DFT results

At the r2SCAN level, La2NiSi2 in Cmcm shows a formation energy of -0.64 eV atom⁻¹.

According to r2SCANh, Ba2Ta15O32 in R-3 has a net magnetization of 0.02 μ_B/atom.

At the r2SCAN level, CdGa32Al3N36 in P3 shows a G-modulus of 102 GPa and a modulus of elasticity of 261 GPa.

According to HSEsol, Cs17LiPr18S36 in P3m1 has a cell volume per atom of 30.7 A^3/atom.

At the r2SCAN+rVV10 level, a (1 2 1) slab of RbCdCl3 in Pnma (remark: perhaps lowered by a distortion) shows a γ_surf of 0.36 J m⁻².

According to r2SCAN, Li2SrB13 in Cmmm has a formation energy of -0.32 eV atom⁻¹.

According to r2SCAN, a (1 1 0) slab of RuAl3Ge2 in Pbcn has a γ_surf of 1.21 J m⁻².

According to r2SCAN, a (1 0 0) slab of SiB4O8 in I-4 has a γ_surf of 0.36 J m⁻².

According to r2SCAN+rVV10, Li6Ba2SrTe6 in R-3 has a formation energy of -1.53 eV atom⁻¹.

At the r2SCAN+rVV10 level, CaHf2SnS6 in P21/m shows a net magnetization of 0.00 μ_B/atom.

At the HSE06+D3 level, luzonite Cu3AsS4 shows a calculated E_g (direct) of 1.36 eV, a calculated E_g (with SOC) of 1.20 eV, a volumetric mass density of 4.64 g cm⁻³ and an energy above the convex hull of competing phases of -35 meV atom⁻¹. In the lab, it shows a band gap of 1.2 eV and a density of 4.4 g/cm³ (luzonite).

At the r2SCAN level, the (111) surface of CaAu in Cmcm shows a WF of 3.05 eV.

According to r2SCAN, a (0 1 0) slab of CaSc2O4 in Pnma (atoms: as cut) has a semi-local DFT ionization potential (IP) of 4.96 eV and an electron affinity (semilocal DFT) of 0.93 eV.

At the r2SCAN level, FeCo2C in P-3m1 shows a volumetric mass density of 7.79 g cm⁻³, an energy above the convex hull of competing phases of 300 meV atom⁻¹, a cohesive energy E_c of 5.24 eV atom⁻¹ and a DOS(E_F) of 0.43 per eV per atom.

According to r2SCAN, from the elastic constants, Rh2Ir2Si3As in P21/c has a polycrystalline P-wave velocity V_P of 5.57 km s⁻¹, a S-wave velocity V_S of the polycrystalline aggregate of 2.98 km s⁻¹ and an elastic Debye temperature of 403 K.

At the r2SCAN level, Cu2ZnSiSeS3 in Cm (remark: no self-trapped carrier was found) shows a stabilisation energy of the self-trapped hole relative to the delocalised hole of 0.00 eV.

According to r2SCAN, LiRh3O6 in Pnnm has a net magnetization of 0.20 μ_B/atom.

At the r2SCAN level, a (01-12) slab of alpha-AgAlO2 shows an ionization energy of 5.30 eV.

According to r2SCANh, AgSc31Se32S16 in C2/m has a formation energy of -2.02 eV atom⁻¹.

At the r2SCAN level, CaCuF4 in I4/mcm shows a cell volume per atom of 12.4 A^3/atom. Measurements on it find a volume of 12.43 Å³/atom (diffraction).

According to r2SCAN+rVV10, a (01-18) slab of Pb3Te4 in R-3m (remark: perhaps lowered by a distortion) has a γ_surf of 0.32 J m⁻².

According to r2SCAN, the (11-21) surface of Ca3SnO in P63/mmc has an ionization energy of 2.56 eV.

At the r2SCAN level, LiBeNbO3 in P3m1 shows a volumetric mass density of 4.96 g cm⁻³, an energy above the convex hull of competing phases of 74 meV atom⁻¹ and a cohesive energy E_c of 6.05 eV atom⁻¹.

At the G0W0 with spin-orbit coupling level, InGaN2 in I-42d shows a calculated band gap of 1.49 eV. Experimentally, In0.5Ga0.5N (alloy, wurtzite, P63mc) has a band gap of 1.75 eV (film, 295 K, optical absorption).

According to r2SCAN, L12 Pt3Cd has a volumetric mass density of 18.05 g cm⁻³, an energy above the convex hull of competing phases of -8 meV atom⁻¹, a cohesive energy E_c of 4.77 eV atom⁻¹ and a DOS(E_F) of 0.99 per eV per atom.

According to r2SCAN, TaNb11Si11B in P1 has a formation energy of -0.60 eV atom⁻¹.

At the r2SCAN+rVV10 level, Al15VTe8S16 in Pc shows a formation energy of -1.00 eV atom⁻¹.

At the r2SCAN level, K4CaF6 in R-3c shows a net magnetization of 0.00 μ_B/atom.

According to r2SCAN, the (001) surface of LaCuOTe in P4/nmm has a γ_surf of 0.67 J m⁻².

According to r2SCAN, ZnAl3SnAs5 in C222 has a G-modulus of 40 GPa and a modulus of elasticity of 100 GPa.

According to PBEsol, a (1 0 1) slab of WPt2 in Immm has a γ_surf of 2.39 J m⁻².

According to r2SCAN+rVV10, Mg8Hg23TcSe32 in P-42m has a volumetric mass density of 6.84 g cm⁻³, an energy above the convex hull of competing phases of 75 meV atom⁻¹, a cohesive energy E_c of 2.44 eV atom⁻¹ and a DOS(E_F) of 0.01 per eV per atom.